Task: estimate the Tersoff (force field) result for BC8 Ge.
Answer: atomic volume 21 Å3/atom
In experiments on Ge (Fd-3m), the volume is 22.63 Å³/atom (298 K, diffraction).

Task: estimate the PET-OMAD-S (machine-learned potential) result for Au2Pb [Fd-3m] (+1.6% biaxial strain in the (001) plane) (remark: without LO-TO splitting).
Answer: highest-frequency Γ mode without LO–TO splitting 175 cm-1

Task: estimate the HSE06 result for SnSiC2 [P6_3mc, No. 186] (50% unlike-species pairs, P3m1 ordering).
Answer: computed band gap 2.4 eV

Q: What does PBE+D3(BJ) give for WMoS2Se2 [P3m1, No. 156] (+1.2% equibiaxial strain in (0001))?
A: The length of lattice vector a is 3.252 angstrom, the unit cell dimension c is 12.39 angstrom, the theoretical density is 7.339 g/cm3, the mean NN distance is 2.456 angstrom, the min. S–1NN distance is 2.415 angstrom and the d_max from S to its first coordination shell is 2.421 angstrom.

Q: What does HSE06 give for ZnTe [F-43m, No. 216]?
A: The computed band gap is 2.0 eV.
Experiment gives it a band gap of 2.26 eV.

Task: estimate the PBE result for TiNb3Co8 [P-4m2, No. 115] (-0.5% equibiaxial strain in (001)).
Answer: atomic volume 13 Å3/atom

Task: estimate the PBEsol result for Sc2Hf3C4B [R3m].
Answer: computed band gap 0.0 eV

Task: estimate the PBEsol result for rutile-type WO2.
Answer: atomic volume 11 Å3/atom
Experimentally, WO2 (P21/c) has a volume of 11.09 Å³/atom (diffraction).

Q: What does rev-vdW-DF2 give for Pb3SnO4 [Pm, No. 6] (+2% equibiaxial strain in (001))?
A: The computed lowest direct bandgap is 1.635 eV.

Task: estimate the HSE06@PBE result for wurtzite-derived MgGeN2.
Answer: computed lowest direct bandgap 4.090 eV
In the lab, MgGeN2 (Pna21) shows a band gap of 4.28 eV (film, optical transmittance).

Task: estimate the PBEsol result for ZrTiSi2O8 [Pm, No. 6].
Answer: length of lattice vector a 5.067 angstrom, cell length b 5.771 angstrom, unit cell dimension c 7.729 angstrom, theoretical density 2.375 g/cm3, mean NN distance 1.694 angstrom and conventional-cell β 90.22 deg

Q: What does PBEsol give for GeSiO4 [P63mc] (at 20 GPa)?
A: The atomic volume is 17 Å3/atom.